First-principles data

Task: estimate the PET-OMat-S (machine-learned potential) result for ordered In₀.₈₇₅Al₀.₁₂₅Sb (space group Amm2, #38) (remark: without LO-TO splitting).
Answer: highest-frequency Γ mode without LO–TO splitting 272 cm⁻¹

Q: What does HSE06 give for CdZnSSe (space group P63mc) (+2% biaxial strain in the (10-10) plane)?
A: The volume per atom is 24.8 Å³/atom.

Q: What does r²SCAN give for Sr₂GeO₂Te₂ (space group C2/m, #12)?
A: The hole effective mass (harmonic mean over directions) is 0.379 m0.

Q: What does r2SCAN+rVV10 give for C₂₀H₁₈ (space group C2, #5) (ε_biax = +2.4% in the (001) plane)?
A: The volume per atom is 8.8 Å³/atom.
In experiments on unstrained C20H18 (C2), the volume is 9.16 Å³/atom (130 K, diffraction).

Q: What does sX-LDA give for MgLa₂SiO₆ (space group R3̄, #148)?
A: The calculated Eg is 5.26 eV.

Task: estimate the HSE06 result for Mo₂IrO₆ (space group P3̄m1, #164) (external pressure of 7.5 GPa) (remark: not the ground state).
Answer: electronic DOS in a window of about ±0.2 eV centered on the Fermi energy 0.115 states/eV per atom, spin polarization near the Fermi level 7.65 % and maximum local spin moment 1.417 μB

Q: What does PET-OMAD-S+D3(BJ) (machine-learned potential) give for MgCd₂Zn₃S₆ (space group P3m1, #156) (ε_biax = -1% in the (112̄0) plane)?
A: The volume per atom is 20.7 Å³/atom.

Task: estimate the PBEsol result for GeSi₁₃ (space group Cm, #8) (under uniaxial strain of +1.6% in the [010] direction, other dimensions fixed).
Answer: CBM effective mass 0.27 m0

Task: estimate the LDA result for MgHgZnS₃ (space group P3m1, #156).
Answer: CBM effective mass 0.12 m0

Task: estimate the DD-RSH-CAM result for KAgC₂N₂ (space group R3̄m, #166) (-2% [11̄00] uniaxial strain).
Answer: calculated Eg 7.08 eV

Q: What does PBEsol give for ReTiSe4 (space group Cmmm)?
A: The volume per atom is 20.9 Å³/atom.

Task: estimate the r²SCAN result for SbSO (space group I4/mmm, #139).
Answer: volume per atom 17.4 Å³/atom